Within DFT (PBEsol), TiPd2Ag4 [C2/m] (-1% uniaxial strain along [010]) is found to have a volume of 15.8 Å³/atom. Within hybrid DFT (HSE06), tetragonal BaMn2As2O [#123] (moments aligned ↑↑↓) is found to have a largest spin moment on one atom of 4.074 μB. Within hybrid DFT (HSE06), tetragonal Ti2Ag2CoCuAl2 [#115] (at the lattice parameters of Ti2Rh2CoCuAl2) is found to have a density of states within about 0.2 eV of the Fermi level of 0.373 states/eV per atom. Within rMS-RPBEl, YMn2GeSi [I4mm] is found to have a net moment of 0.81 μB/atom. rhombohedral S [R-3] was studied in DD-r2SCANH, where its theoretical band gap equals 4.12 eV. When S (orthorhombic, Fddd) is measured, the band gap is 2.6 eV. Within DFT (r2SCAN), rhombohedral PbB2ZrO6 [#148] is found to have a volume of 12.4 Å³/atom. Within DFT (PBEsol), tetragonal Zr8Rh [#139] is found to have an energy of formation of -0.13 eV/atom. Ca3BiClBr2 [P4/mmm] was studied in hybrid DFT (HSE06), where its volume equals 32.9 Å³/atom. ZrO2 [Pca21] (+3% shear strain between [010] and [100]) was studied in mBJ, where its hole mass (harmonic mean over directions) equals 2.165 m_e. Within HISS, rhombohedral Ag3Mn3VS8 [#166] ((0001) plane strained biaxially by +1.5%) is found to have a volume of 19.1 Å³/atom. Within DFT (r2SCAN), tetragonal ReMoO6 [#123] is found to have a volume of 13.5 Å³/atom. Within OFR2, orthorhombic HfPtGe [#62] (at the lattice parameters of WPtGe) is found to have a density of states within about 0.4 eV of the Fermi level of 0.313 states/eV per atom. tetragonal BaCa3S4 [#123] was studied in DFT (PBEsol), where its mean electron mass equals 0.42 m_e. tetragonal Ca2Ag [#139] was studied in PET-OMAD-S (machine-learned potential) (remark: without LO-TO splitting), where its top optical phonon equals 172 cm-1. Within OFR2, Pd3Ag2Sn [Cmmm] is found to have a volume of 16.2 Å³/atom. Within DFT (PBEsol), trigonal TlMgSbBr6 [#149] is found to have a volume of 33.9 Å³/atom. Within hybrid DFT (HSE06), tetragonal Ni4Cu3 [#139] ((001) plane strained biaxially by +0.75%) is found to have a theoretical band gap of 0.00 eV. Within DFT (r2SCAN), wurtz-stannite AgCd2GaS4 ((001) plane strained biaxially by -1.5%) is found to have a volume of 23.1 Å³/atom. In the lab, unstrained AgCd2GaS4 (Pmn21) shows a volume of 23.30 Å³/atom (293 K, diffraction). cubic LaNi7O12 [#204] (at 3 GPa) was studied in hybrid DFT (HSE06), where its net moment equals 0.35 μB/atom. Within DFT (r2SCAN), orthorhombic In2SnGeGa2Te6 [#38] is found to have a density of states within about 0.4 eV of the Fermi level of 0.387 states/eV per atom. Co6NiSn2Si2 [P3m1] was studied in hybrid DFT (HSE06) (remark: doubtful: it includes the strain energy of another functional's geometry), where its energy of formation equals -0.09 eV/atom. HgZn3S2Se2 [R3m] (+1% biaxial strain in the (0001) plane) was studied in DFT (r2SCAN), where its volume equals 22.9 Å³/atom. Within BEEF-vdW, trigonal In2Ga2SSe5 [#164] is found to have an energy of formation of -0.44 eV/atom. orthorhombic LiCuAlGaSe4 [#39] was studied in DFT (PBEsol), where its mean electron mass equals 0.13 m_e. orthorhombic AlBiTe [#62] was studied in evGW0@PBEsol, where its onset of strong absorption (10 per μm) equals 2.188 eV, its reflectance at 589 nm equals 37.73 %, its refractive index at 589 nm equals 4.154, its extinction coefficient at 589 nm equals 0.344, its refractive index at 193 nm equals 1.197 and its extinction coefficient at 193 nm equals 2.205. orthorhombic CuPt2AgAl4 [#47] was studied in hybrid DFT (HSE06), where its energy of formation equals -0.62 eV/atom. Bi2O2S [Pnnm] (+1% biaxial strain in the (100) plane) was studied in DFT (r2SCAN) (remark: doubtful), where its hole mass (harmonic mean over directions) equals 0.881 m_e. Within mBEEF, orthorhombic scandium(III) selenide (Sc2Se3) [#62] is found to have a mean electron mass of 0.55 m_e. Ag8In2Sb [C2/m] was studied in DFT (PBEsol), where its density of states within about 0.4 eV of the Fermi level equals 0.262 states/eV per atom. Within DFT (r2SCAN), Pb4SeSTe2 [I-4] is found to have a volume of 42.7 Å³/atom. monoclinic Fe3Ni [#10] was studied in DFT (r2SCAN) (remark: doubtful: it includes the strain energy of another functional's geometry), where its energy of formation equals -0.02 eV/atom. Zn7CuO8 [P4/mmm] (-1% biaxial strain in the (110) plane) was studied in hybrid DFT (HSE06), where its largest spin moment on one atom equals 0.783 μB.